Calculated properties

Calculations on TiGeSi2O8 (P3m1) (at 20 GPa) with DFT (PBEsol) yield an atomic volume of 17.3 Å³/atom. Calculations on purple plague (AuAl2) (Fm-3m) (-0.8% uniaxial strain along [001]) with DFT (PBE) yield an atomic volume of 18.5 Å³/atom. As measured, unstrained AuAl2 (Fm-3m) has a volume of 18.00 Å³/atom (diffraction). Calculations on hexagonal MoP (P63/mmc) (+3% [1-100] uniaxial strain) with DFT (r2SCAN) yield an atomic volume of 14.7 Å³/atom. As measured, unstrained MoP (P-6m2) has a volume of 14.35 Å³/atom (diffraction). Calculations on cubic CsI6RbTe (F-43m) (+4.5% [001] uniaxial strain) with DFT (PBEsol) yield an atomic volume of 43.8 Å³/atom. Calculations on WO3 (Pm-3m) (+1% biaxial strain in the (001) plane) with DFT (PBEsol) yield an atomic volume of 14.0 Å³/atom. As measured, unstrained WO3 (P21/c) has a volume of 13.24 Å³/atom (diffraction). With DFT (PBEsol), we obtain for LaIr3 (R-3m) (-1.6% biaxial strain in the (0001) plane) an atomic volume of 17.8 Å³/atom. Calculations on orthorhombic MnNbZr (Imma) with SevenNet-0 (machine-learned potential) (remark: doubtful: it relaxed to a cell whose proportions differ from the given one's by over 8%) yield an atomic volume of 17.3 Å³/atom. With PET-MAD-S 1.6 (machine-learned potential), we obtain for monoclinic C6Si5Sn (Pm) ((001) in-plane biaxial strain of +1.5%) an atomic volume of 11.6 Å³/atom. Calculations on orthorhombic Mo2W5 (Fmmm) with DFT (PBE) yield an atomic volume of 16.1 Å³/atom. Calculations on monoclinic LaNaNbO6Sc (C2/m) with DFT (r2SCAN) yield an atomic volume of 12.8 Å³/atom. Calculations on monoclinic CoS2Se2V2 (Cm) ((001) in-plane biaxial strain of +0.5%) with DFT-LDA yield an atomic volume of 14.6 Å³/atom. Calculations on BaCaTiO4 (I4mm) (-0.8% biaxial strain in the (100) plane) with rigid-ion Morse (force field) yield an atomic volume of 13.8 Å³/atom. Calculations on cubic F3MgRb with SevenNet-0 (machine-learned potential) yield an atomic volume of 14.1 Å³/atom. With SCAN, we obtain for α-GeTe (R3m) an atomic volume of 26.5 Å³/atom. In the lab, GeTe (Fm-3m) shows a volume of 27.16 Å³/atom (diffraction). With CHGNet 0.3.0+D3(BJ) (machine-learned potential), we obtain for TiSn2S6 (P-3m1) (-0.8% biaxial strain in the (0001) plane) an atomic volume of 20.8 Å³/atom. With MACE-MPA-0 (machine-learned potential), we obtain for orthorhombic GePd2Si (Pmn21) ((001) in-plane biaxial strain of -0.75%) an atomic volume of 15.4 Å³/atom. Calculations on hexagonal CrN3Sr3 (P63/m) with PET-OMat-S (machine-learned potential) yield an atomic volume of 20.3 Å³/atom. With optB88-vdW, we obtain for monoclinic CGe4Sn (C2) an atomic volume of 21.9 Å³/atom. With DFT (PBEsol), we obtain for cubic Cs2F6Si (Fm-3m) an atomic volume of 19.2 Å³/atom. In the lab, it shows a volume of 19.52 Å³/atom (diffraction). Calculations on trigonal GaIn3P4 (P3m1) (+2% [1-100] uniaxial strain) with DFT (PBEsol) yield an atomic volume of 24.2 Å³/atom. With DFT-LDA, we obtain for Al2PAs (P3m1) (+1.2% biaxial strain in the (0001) plane) an atomic volume of 21.5 Å³/atom. Calculations on tetragonal Cu2FN (P-4m2) with DFT (PBE) yield an atomic volume of 12.1 Å³/atom. Calculations on cubic As3Ga4P (P-43m) with CHGNet 0.3.0 (machine-learned potential) yield an atomic volume of 22.9 Å³/atom. Calculations on tetragonal SeTe (P4/mmm) (-1.5% [110] uniaxial strain) with PET-OMAD-S (machine-learned potential) yield an atomic volume of 26.1 Å³/atom.